Calculated properties

Formula, Symmetry, Functional, Volume [Å³ per atom], measured
NaPbIn2I6, R3, r2SCAN+rVV10, 41, -
YHfFe10, Pmmm, r²SCAN, 14, -
Nb14WPt, Cmmm, r²SCAN, 18, -
SrMn3Ge2, P63/mmc, r²SCAN, 20, -
C15H8OCl4, P1, r2SCAN+rVV10, 12, "volume 12.71 Å³/atom (296 K, diffraction)"
Ni2InO4, Fd-3m, r2SCAN+U, 11, -
Ti12CuAl3, P4/mmm, r²SCAN, 16, -
LiPb2IrO6, R3, r²SCAN, 13, -